We ran r2SCAN+D3 on perovskite calcium tin oxide and found that its aggregate shear modulus is 90.4 GPa, its polycrystalline Young's modulus E is 230 GPa, its isotropic Poisson ratio ν is 0.274, its c11 is 310 GPa, its c12 is 105 GPa and its c13 is 125 GPa. Experiment gives it a shear modulus of 88 GPa (powder, ultrasonic interferometry).

We ran DFT (r2SCAN) on Mn5Si3-type Y5Si3 and found that its crystal cohesive energy is 5.11 eV/atom.